First-principles data

4H-ZnS (P63mc), +1.6% biaxial strain in the (0001) plane, other dimensions held
functional: PET-OMat-S+D3(BJ) (machine-learned potential)
remark: without LO-TO splitting
top zone-centre optical mode: 334 cm-1
experimental value: unstrained ZnS (F-43m): highest zone-centre phonon = 276.9 cm⁻¹ (inelastic neutron scattering at room temperature)

KLiO (#139)
functional: PET-OMAD-S (machine-learned potential)
Voigt–Reuss–Hill shear modulus: 8.52 GPa
Young's modulus (Voigt–Reuss–Hill average): 23.31 GPa
elastic tensor component C<sub>11</sub>: 42.63 GPa
elastic tensor component C<sub>12</sub>: 26.08 GPa
elastic tensor component C<sub>13</sub>: 18.34 GPa
elastic tensor component C<sub>33</sub>: 53.26 GPa

CaLa2Zr (P-3m1)
functional: PET-OMAD-S (machine-learned potential)
remark: without LO-TO splitting
top zone-centre optical mode: 132 cm-1

CuZn<sub>5</sub>O<sub>6</sub> (#156)
functional: WC
remark: doubtful: it includes the strain energy of another functional's geometry
formation energy per atom: -1.36 eV per atom

Mn<sub>2</sub>PtNi<sub>5</sub> (#47)
functional: DFT (PBEsol)
computed VBM–CBM gap: 0.00 eV

HgF (#186)
functional: rev-vdW-DF2
electronic DOS in a window of about ±0.2 eV centered on the Fermi energy: 0.301 states/eV per atom
average Fermi velocity: 6.777 10⁵ m/s
relative energy vs. the I4/mmm polymorph: 306.5 meV per atom

SnI<sub>2</sub>, 2D form
functional: MACE-MPA-0 (machine-learned potential)
remark: without LO-TO splitting
top zone-centre optical mode: 142 cm-1

GdNi<sub>5</sub> (#191), uniaxial [11-20] strain of -1.5%
functional: TPSS
net magnetization: 1.41 μB per atom
experimental value: unstrained GdNi5 (CaCu5 type, P6/mmm): saturation moment per atom = 1.02 μB

CsK (Pm-3m), -3% biaxial strain in the (001) plane
functional: LAK
electronic DOS in a window of about ±0.2 eV centered on the Fermi energy: 0.878 states/eV per atom
average Fermi velocity: 4.764 10⁵ m/s
strain-induced change in total energy: 0.038 meV per atom
avg. in-plane stress (+ = tension): -0.012 GPa

cubic SrZrO<sub>3</sub>
functional: rigid-ion Morse (force field)
polycrystalline longitudinal sound velocity: 7.771 km s⁻¹
aggregate shear-wave velocity V<sub>S</sub>: 4.390 km s⁻¹
θ<sub>D</sub> from elastic constants: 597.7 K

TiCr2Ge6 (C222)
functional: SevenNet-l3i5 (machine-learned potential)
bulk modulus B: 119 GPa

C14 CaMg<sub>2</sub>
functional: DFT (r2SCAN)
average volume per atom: 28.3 Å³/atom
experimental value: volume = 28.62 Å³/atom (diffraction)

InCuO (#67)
functional: DFT (r2SCAN)
electronic DOS in a window of about ±0.4 eV centered on the Fermi energy: 0.127 states/eV per atom

RbAu2Br3 (Cmcm)
functional: PBE+D3
remark: doubtful: it includes the strain energy of another functional's geometry
formation energy per atom: -0.66 eV per atom

Pb<sub>2</sub>ZrSnO<sub>6</sub> (#87), under 16 GPa
functional: DFT (PBEsol)
a-axis lattice constant: 5.570 Å
c-axis length: 8.136 Å
mass per unit volume: 9.478 g/cm3
avg. NN distance r<sub>NN</sub>: 2.120 Å
minimum distance from O to its nearest neighbors: 2.008 Å
distance from O to its farthest first-shell neighbor: 2.044 Å

Nb<sub>2</sub>CN (#59), uniaxial [001] strain of +2%, laterally clamped
functional: PW91
electronic DOS in a window of about ±0.2 eV centered on the Fermi energy: 0.423 states/eV per atom

In<sub>3</sub>GaP<sub>4</sub> (#8), uniaxial [001] strain of +1%
functional: DFT (r2SCAN)
strain-induced change in total energy: 0.736 meV per atom
σ (uniaxial, tension positive): 1.020 GPa

CuO (#131)
functional: MS2
computed VBM–CBM gap: 0.00 eV

1T-TiSe2 (P-3m1)
functional: PBE+D3(BJ)
lowest q = 0 optical phonon frequency ν<sub>opt</sub> (minus sign if imaginary): 140.6 cm-1

MoP<sub>2</sub> (#12)
functional: DFT (r2SCAN)
electronic DOS in a window of about ±0.2 eV centered on the Fermi energy: 0.204 states/eV per atom

GeSi4C5 (I-4), on the lattice of SnSi4C5
functional: DFT (PBEsol)
remark: doubtful
electron effective mass m*: 0.31 m_0

GaB3N2P2 (Pmm2)
functional: HSE06@PBE
computed VBM–CBM gap: 1.22 eV

Pt<sub>2</sub>CdCoO<sub>4</sub> (#10)
functional: DFT (PBEsol)
average nearest-neighbor distance at the 6-coordinate Cd site: 2.204 Å

Ni<sub>4</sub>Co<sub>4</sub>CN (#123)
functional: DFT (PBEsol)
net magnetization: 0.80 μB per atom